Calculated properties

According to HSE, a 2D sheet of SnPtSe2S2 has an IP of 6.7 eV.
According to GGA-PBEsol, the (100) surface of SnPb3Se2Te2 [C2/m] (7.2 Å film) has an IP of 4.0 eV.
According to HSE, a 2D sheet of Zr3SeS5 has an IP of 6.8 eV.
According to GGA-PBEsol, the (11-20) surface of In2GaN3 [P3m1] (6.8 Å film) has an IP of 5.4 eV.
According to LDA, a 2D sheet of BiSbSeTe2 [C2/m, no. 12] (2 monolayers) has an IP of 5.1 eV.
At the r²SCAN level, the (010) surface of Mg2SnS3 [Immm] (8.2 Å film) shows an IP of 4.5 eV.
At the revPBE level, a 2D sheet of InGa2Al3Te6 (remark: doubtful) shows an IP of 5.1 eV.
At the LDA level, a sheet of GeTe [Ibam] (1 layer) shows an IP of 4.9 eV.
At the GGA-PBE level, the (11-20) facet of SrZn2AsSb [P3m1, no. 156] (d_slab = 6.5 Å) shows an IP of 3.8 eV.
According to GGA-PBE, the (11-20) surface of In2PSb [R3m] (8.9 Å film) has an IP of 4.8 eV.
In experiments on LiI (Fm-3m), the ionisation energy is 7.3 eV (photoemission threshold). According to PBE+D2, the (10-10) facet of wurtzite LiI (d_slab = 7.9 Å) has an IP of 6.6 eV.
According to GGA-PBEsol, the (11-20) surface of CsNaF2 [R-3m] (5.7 Å film) has an IP of 4.7 eV.
At the AM05 level, the (10-10) facet of 2H-AlP (d_slab = 10.1 Å) shows an IP of 5.6 eV.
According to LDA, the (0001) facet of SnGe [R-3m, no. 166] (21.5 Å slab, dangling bonds saturated with H) has an IP of 4.3 eV.
In the lab, the (110) surface of InP (F-43m) shows an ionisation energy of 5.69 eV ((110) face, photothreshold). According to r²SCAN, the (110) facet of InP (d_slab = 6.3 Å) has an IP of 5.4 eV.
According to GGA-PBE, the (110) surface of LuN [Fm-3m] (10.1 Å film) has an IP of 3.0 eV.
At the r2SCAN+D4 level, a 2D sheet of AlOCl [Pmmn, no. 59] (1-layer-thick film) shows an IP of 8.2 eV.
At the LDA level, the (11-20) facet of Sn2Si3C2Ge3 [R3m, no. 160] (d_slab = 3.7 Å) shows an IP of 4.6 eV.
According to HSEsol, a sheet of Sb2SeTe2 [R3m] (1 layer) (remark: doubtful) has an IP of 5.7 eV.
At the r²SCAN level, the (001) facet of ZrTiO4 [C2/m, no. 12] (d_slab = 14.5 Å) shows an IP of 7.2 eV.
Experiment gives SrSnO3 (Pnma) an ionisation energy of 7.923 eV (film, 11 nm, in situ UPS). At the GGA-PBE level, the (001) facet of orthorhombic SrSnO3 [Pnma, no. 62] (d_slab = 8.7 Å) shows an IP of 5.9 eV.
According to r²SCAN, the (11-20) facet of Pb5SSe2Te2 [R3m, no. 160] (d_slab = 8.8 Å) has an IP of 4.9 eV.
According to WC, the (11-20) facet of GaAlNP [P3m1, no. 156] (d_slab = 3.5 Å) has an IP of 5.6 eV.
At the GGA-PBE level, the (100) surface of HfSiSe [P4/nmm] (3.6 Å film) shows an IP of 4.8 eV.
According to GGA-PBEsol, the (11-20) facet of CaIn2P2 [P6_3/mmc, no. 194] (d_slab = 8.0 Å) has an IP of 4.0 eV.
According to GGA-PBEsol, the (101) facet of Ba3In2O6 [I4/mmm, no. 139] (d_slab = 8.2 Å) has an IP of 4.6 eV.
At the r²SCAN level, a 2D sheet of r-BN (1-layer-thick film) shows an IP of 6.1 eV.
At the PBE+D2 level, a sheet of Sc2Te3 [R-3m] (1 layer) shows an IP of 5.2 eV.
In experiments on SnO2 (P42/mnm), the ionisation energy is 8.6 eV. According to GGA-PBE, the (100) facet of rutile SnO2 [P4_2/mnm, no. 136] (d_slab = 12.1 Å) has an IP of 8.0 eV.
As measured, Li3Bi (Fm-3m) has an ionisation energy of 3.6 eV (photoemissive threshold). At the HSE level, the (0001) facet of Li3Bi [P6_3/mmc, no. 194] (d_slab = 12.7 Å) shows an IP of 3.3 eV.
According to GGA-PBE, the (010) facet of FeNiB2 [P2_1/m, no. 11] (d_slab = 7.5 Å) (remark: doubtful) has an IP of 5.3 eV.
According to rSCAN, a sulfur substitutional on tellurium (next to 1 Bi and 2 Sb) in a sheet of BiSbTe3 (substitution level 1/12) (remark: doubtful) has an IP of 5.6 eV.